| formula | space group | case | method | remark | result | experiment |
|---|---|---|---|---|---|---|
| cubic Al2NiRu | Fm-3m | - | MACE-MPA-0 (machine-learned potential) | - | longitudinal sound velocity vl (polycrystalline) 6.756 km s⁻¹; polycrystalline transverse sound velocity 3.609 km s⁻¹; Debye temperature ΘD from the average sound velocity 513.5 K | - |
| α-tin(II) oxide | P4/nmm | +2% biaxial (001) strain at constant perpendicular cell length | PBE+D3(BJ) | - | calculated smallest valence-to-conduction band gap at the same k-point 1.917 eV | unstrained SnO (P4/nmm): smallest direct gap 2.27 eV |
| monoclinic NbLaBa2O6 | C2/m | (100) in-plane biaxial strain of -1% | PBE | - | d_max from Ba to its first coordination shell 2.836 Å; relative change in the (100) interplanar spacing 0.728 % | - |
| cubic AuNb3 | Pm-3n | - | vdW-DF-cx | - | D(E) averaged from about 0.2 eV below to about 0.2 eV above EF 1.449 states/eV per atom | - |
| hexagonal lanthanum trichloride | - | (0001) in-plane biaxial strain of -0.8% | PBEsol | without LO-TO splitting | top zone-centre optical mode 255 cm-1 | unstrained LaCl3 (P63/m): highest zone-centre phonon 217 cm⁻¹ (Raman scattering) |
| tetragonal Ru2NbTa | P4/mmm | -3.6% biaxial (001) strain at constant perpendicular cell length | PBE | - | mean nearest-neighbour distance 2.672 Å; shortest bond length from Nb to its first coordination sphere 2.766 Å; d_max from Nb to its first coordination shell 2.954 Å | - |
| cubic dinickel phosphide (Ni2P) | Fm-3m | - | PBE | - | calculated band gap 0.0 eV | Ni2P (P-62m): band gap 0 eV (metallic, no gap) |
| diantimony trisulfide (Sb2S3) | - | atomically thin sheet, biaxial in-plane strain ε = +1.5% | PBEsol | - | EA 4.4 eV | - |
| monoclinic SnGeSi2O8 | C2 | (001) in-plane biaxial strain of +3% | PBEsol | - | calculated band gap 3.2 eV | - |
| tetragonal silicon(IV) sulfide | I-42d | - | GW (G0W0@PBE) | - | calculated band gap 4.0 eV | - |
| tetragonal silicon(IV) oxide (SiO2) | P42/mnm | constrained to the GeO2 lattice | PBE0 | - | calculated smallest valence-to-conduction band gap at the same k-point 5.077 eV | - |
| TaRuO4 | Pmmm | - | SCAN | doubtful: it includes the strain energy of another functional's geometry | E_f -2.1 eV per atom | - |
| trigonal Zn2MgS3 | P3m1 | - | HSE06@PBE | - | calculated band gap 3.5 eV | - |
| orthorhombic VKF5 | Pmc21 | - | PBE+U | - | lattice parameter along the a axis 5.729 Å; b-axis length 7.691 Å; c-axis length 10.10 Å | - |
| trigonal Zn2STe | P3m1 | - | PBEsol | - | Hill-averaged shear modulus GH 26.88 GPa; Young's modulus (Voigt–Reuss–Hill average) 70.15 GPa; elastic modulus C11 96.81 GPa; elastic modulus C12 42.71 GPa; elastic modulus C13 34.75 GPa | - |
| 24R-carborundum | - | - | PBEsol | - | lowest q = 0 optical phonon frequency ν_opt (minus sign if imaginary) 109.8 cm-1 | - |